Calculated properties

Calculations on hexagonal CuGdSi (space group P$\bar{6}$m2) (element: H) with r2SCAN yield a mean binding energy of the H atoms taken up on filling of 0.26 eV.
Calculations on Cs3NbO4 (space group Imm2) with r2SCAN+rVV10 yield an enthalpy of formation of -2.39 eV/atom.
With r2SCAN, we obtain for NaRe3O2N4 (space group C2/c) (no spin) a computed bandgap of 0.30 eV.
Calculations on monoclinic AgP$_2$ (space group P2$_1$/c) with HSEsol yield a computed bandgap of 1.20 eV.
When ZnS (F-43m) is measured, the band gap is 3.84 eV (β, zincblende). With PBE, we obtain for zinc blende ZnS a computed bandgap of 2.02 eV.
Experimentally, BiO2 (P21/m) has a volume of 23.80 Å³/atom (298 K, diffraction). With r2SCAN, we obtain for cubic BiO$_2$ a volume of 13.5 Å3/atom.
Calculations on tetragonal SnK$_4$Se$_4$ (space group P$\bar{4}$2$_1$c) with PBE yield a net spin moment of 0.00 μ_B/atom.
With PBE, we obtain for rhombohedral SnNiF$_6$ (space group R$\bar{3}$) a density of 4.32 g/cm3, a decomposition energy (negative if stable) of -64 meV atom⁻¹ and an atomisation energy per atom of 4.04 eV/atom.
Calculations on Gd3Bi3O8Cl2 (space group P4mm) with PBE yield an enthalpy of formation of -2.31 eV/atom.
With r2SCAN, we obtain for orthorhombic SnBaS$_3$ (space group Imma) a volume of 25.5 Å3/atom.
Calculations on orthorhombic InMnBr$_3$ (space group Pnma) with r2SCAN+U+rVV10 yield a computed smallest valence-to-conduction band separation at the same k-point of 2.46 eV.
With r2SCAN+U, we obtain for monoclinic Fe$_2$O$_2$Cl (space group C2/m) a density of 4.13 g/cm3 and a decomposition energy (negative if stable) of 120 meV atom⁻¹.
Calculations on hexagonal RhMnAs (space group P$\bar{6}$2m) with r2SCAN+rVV10 yield an enthalpy of formation of -0.53 eV/atom.
Calculations on rhombohedral Cu$_2$Ni$_7$Ca$_3$ (space group R$\bar{3}$m) with PBE yield a volume of 14.9 Å3/atom.
With diffusion Monte Carlo on cohesion (with LDA's fixed nodes), we obtain for orthorhombic B$_3$O$_4$F (space group Cmc2$_1$) an E$_{coh}$ (DMC) of 6.42 eV/atom.
Calculations on hexagonal NiBaSb (space group P6$_3$/mmc) with r2SCAN+rVV10 yield an enthalpy of formation of -0.70 eV/atom.
When FeO(OH) (I4/m) is measured, the density is 3.555 g/cm³ (akaganeite (β), calculated from X-ray cell). With r2SCAN+U, we obtain for FeO(OH) (space group I4/m) a density of 3.52 g/cm3 and a decomposition energy (negative if stable) of 56 meV atom⁻¹.
With r2SCANh, we obtain for cubic Ag$_6$SrO$_8$ (space group Fm$\bar{3}$m) an enthalpy of formation of -0.44 eV/atom.
With PBE, we obtain for CePtSb (space group P63mc) a volume of 24.5 Å3/atom.
Calculations on KIn2 (space group Imma) with r2SCAN yield a net spin moment of 0.00 μ_B/atom.
With r2SCAN, we obtain for Fe2ReN3 (space group P-6m2) a net spin moment of 0.00 μ_B/atom.
In experiments on PbS (Fm-3m), the formation enthalpy is -100.4 kJ/mol (298 K). With PBE, we obtain for tetragonal PbS (space group I4mm) an enthalpy of formation of -0.36 eV/atom.
Calculations on trigonal MoNbTi (space group P$\bar{3}$m1) with r2SCAN yield a volume of 16.7 Å3/atom.
With r2SCAN+D4, we obtain for HgI2 (space group C2/m) a net spin moment of 0.00 μ_B/atom.